We ran vdW-DF-cx on PtZn2Cu4 intermetallic (I4/mmm, #139) and found that its computed energy gap is 0.00 eV. When D022 vanadium trialuminide (biaxially strained by +0.5% in the (110) plane) is calculated with r²SCAN, the V/N is 14.6 Å³ per atom. We ran LDA on ZrTa3Nb4 intermetallic (P4/mmm, #123) and found that its mean density of states in a window of roughly ±0.2 eV centred on E_F is 1.577 states/eV per atom. We ran r²SCAN on wurtzite zinc telluride (biaxially strained by -1.2% in the (10-10) plane) and found that its V/N is 28.2 Å³ per atom. In experiments on unstrained ZnTe (P63mc), the volume is 27.59 Å³/atom (diffraction). When the strontium palladium hydride SrPdH6 (R-3m, #166) is calculated with r²SCAN (remark: without LO-TO splitting), the ω_max(Γ) is 2036 1/cm. We ran r²SCAN on the yttrium silver sulfide YAgS2 (P2/m, #10) and found that its V/N is 23.4 Å³ per atom. We ran HISS+SOC on CaLaS2F (P4/nmm, #129) and found that its electron band mass is 0.43 m₀. We ran PBEsol on germanium(IV) oxide (GeO2) (Pa-3, #205) (remark: doubtful) and found that its one-third of the trace of the high-frequency dielectric tensor is 5.713 and its long-wavelength refractive index n_∞ averaged over polarisation directions is 2.390. In experiments on GeO2 (P42/mnm), the electronic permittivity is 4.1 (in the basal plane). In experiments on GeO2 (amorphous), the refractive index is 1.6 (glass).